- monoclinic CdAsP in C2: evGW0 from r2SCAN evGW0 direct band gap 1.88 eV
- monoclinic CsPO3 in P2_1/c: evGW0 from r2SCAN evGW0 direct band gap 9.22 eV
- rosiaite-type CaSb2O6: evGW0 from r2SCAN evGW0 direct band gap 6.25 eV
- orthorhombic AlLiSe2 in Pna2_1: evGW0 from r2SCAN evGW0 direct band gap 5.21 eV [expt.: band gap 3.6 eV (powder, optical band gap)]